Calculated properties

Cd3MgS2TeSe (space group Pm, #6) by r2SCAN => volume per atom 27.9 Å3/atom
LiNbO3-type NiTiO3 by PBEsol (remark: not the ground state) => volume per atom 9.8 Å3/atom; vs experimental value: NiTiO3 (R-3): volume 10.08 Å³/atom (diffraction)
MoWO6 (space group R3m, #160), -1% equibiaxial strain in (0001) by HSE06 => volume per atom 13.8 Å3/atom
Pb2Ni2Np (space group I4/mmm, #139) by PET-OMat-S (machine-learned potential) => volume per atom 21.6 Å3/atom
MgZn2O3 (space group P-3m1), +1.6% biaxial strain in the (0001) plane by HSE06 => volume per atom 9.9 Å3/atom
Ni5GaP (space group P4/mmm), -1.6% biaxial strain in the (100) plane by PBEsol => volume per atom 11.0 Å3/atom
Sc3LuC3 (space group Cc, #9) by r2SCAN => volume per atom 13.9 Å3/atom
H8NC3Cl (space group P2_1/c, #14) by PBEsol => volume per atom 9.4 Å3/atom; vs experimental value: volume 9.42 Å³/atom (296 K, diffraction)